Within AM05, cobalt phosphorus trisulfide (C2/m, #12) (remark: it relaxed far from the starting structure) is found to have a magnetic moment per atom of 0.00 μ_B/atom.

Within revTPSS, filled skutterudite Fe4LaSb12 is found to have a magnetic moment per atom of 0.06 μ_B/atom.

double perovskite barium gadolinium niobate (I4/m, #87) was studied in r2SCAN+rVV10, where its magnetic moment per atom equals 0.70 μ_B/atom.

K3Cr2P3S12 (P21/c) was studied in B3LYP (remark: it relaxed far from the starting structure; in its own antiferromagnetic order), where its magnetic moment per atom equals 0.00 μ_B/atom.

Within DFT-PBE, Magnéli phase W10O29 is found to have a magnetic moment per atom of 0.00 μ_B/atom.

Within r2SCAN0, alpha′-V2NaO5 (remark: in its own antiferromagnetic order) is found to have a magnetic moment per atom of 0.00 μ_B/atom.

Within rev-vdW-DF2, Co3CeB2 (P6/mmm, #191) is found to have a magnetic moment per atom of 0.00 μ_B/atom.

PrNi5 (P6/mmm) was studied in HSEsol (remark: 4f moments left out), where its magnetic moment per atom equals 0.40 μ_B/atom.

Within DFT (LDA), rutile NiF2 (P42/mnm) (remark: in its own antiferromagnetic order) is found to have a magnetic moment per atom of 0.00 μ_B/atom.

In experiments on MnFe2O4 (Fd-3m), the saturation moment per atom is 0.669 μB (spinel, ceramic, extrapolated to 0 K, fired at 1330 C in CO2/H2 = 100). Within optB88-vdW, spinel manganese ferrite is found to have a magnetic moment per atom of 0.71 μ_B/atom.

antiperovskite Ni3MgC was studied in B3LYP, where its magnetic moment per atom equals 0.07 μ_B/atom.

Within rVV10, Heusler Ni2HfAl (Fm-3m) is found to have a magnetic moment per atom of 0.00 μ_B/atom.

Within optB88-vdW, Bi2Fe4O9 (Pbam) (remark: in its own antiferromagnetic order) is found to have a magnetic moment per atom of 0.00 μ_B/atom.

Within rev-vdW-DF2, iron pyroborate (P-1, #2) (remark: in its own antiferromagnetic order) is found to have a magnetic moment per atom of 0.00 μ_B/atom.

Ba2YCu4O8 (Cmmm) was studied in r2SCAN+D3 (remark: in its own antiferromagnetic order), where its magnetic moment per atom equals 0.00 μ_B/atom.

Within vdW-DF-cx, FeCaSi2O6 (C2/c, #15) (remark: in its own antiferromagnetic order) is found to have a magnetic moment per atom of 0.00 μ_B/atom.

Experiment gives Fe2O3 (R-3c) a saturation moment per atom of 0.002 μB (α (hematite), in a saturating field, along perpendicular to [111], weak ferromagnetic moment of canted antiferromagnet). Within r2SCAN+D4, hematite (ferric oxide) (remark: in its own antiferromagnetic order) is found to have a magnetic moment per atom of 0.00 μ_B/atom.

europium(II,III) sulfide (I-43d, #220) was studied in r2SCAN0 (remark: in its own antiferromagnetic order), where its magnetic moment per atom equals 0.00 μ_B/atom.

Within vdW-DF-cx, EuK2GeSe5 (P2_1/c, #14) (remark: in its own antiferromagnetic order) is found to have a magnetic moment per atom of 0.00 μ_B/atom.

AgTlSe2 (P-31m, #162) was studied in PBE0, where its magnetic moment per atom equals 0.00 μ_B/atom.

Within DFT-PBEsol, Mo5Ge3 (P6_3/mcm, #193) is found to have a magnetic moment per atom of 0.00 μ_B/atom.

B1 niobium carbide was studied in LAK, where its magnetic moment per atom equals 0.00 μ_B/atom.

In experiments on Mn2VGa (Fm-3m), the saturation moment per atom is 0.45 μB (polycrystal, 5 K, SQUID VSM magnetisation). Heusler Mn2VGa (Fm-3m) was studied in vdW-DF3-opt2, where its magnetic moment per atom equals 0.49 μ_B/atom.

Experiment gives NaFeO2 (R-3m) a saturation moment per atom of 1.25 μB (in a saturating field, pulsed-field magnetization to 25 T). beta-sodium ferrite was studied in r2SCAN+D4 (remark: in its own antiferromagnetic order), where its magnetic moment per atom equals 0.00 μ_B/atom.

Measurements on MnCo2Si (Fm-3m) find a saturation moment per atom of 1.268 μB (L2_1 full Heusler, 4 K, neutron diffraction). Within PBE0, Heusler MnCo2Si is found to have a magnetic moment per atom of 1.25 μ_B/atom.

Mn2Ti (P6_3/mmc, #194) was studied in HSE06+D3 (remark: in its own antiferromagnetic order), where its magnetic moment per atom equals 0.00 μ_B/atom.

Within r2SCAN+D4, pyrite-type manganese ditelluride (remark: in its own antiferromagnetic order) is found to have a magnetic moment per atom of 0.00 μ_B/atom.

SnVRh2 (I4/mmm, #139) was studied in DFT-r2SCAN, where its magnetic moment per atom equals 0.47 μ_B/atom.

gillespite (FeBaSi4O10) was studied in BLYP, where its magnetic moment per atom equals 0.25 μ_B/atom.

Within BEEF-vdW, chalcopyrite AgFeSe2 (I-42d) (remark: in its own antiferromagnetic order) is found to have a magnetic moment per atom of 0.00 μ_B/atom.

Measurements on Rh2MnSn (Fm-3m) find a saturation moment per atom of 0.775 μB (L2_1). Within optB86b-vdW, Heusler Rh2MnSn (Fm-3m) (remark: in its own antiferromagnetic order) is found to have a magnetic moment per atom of 0.00 μ_B/atom.

B2 IrLu was studied in RPBE, where its magnetic moment per atom equals 0.00 μ_B/atom.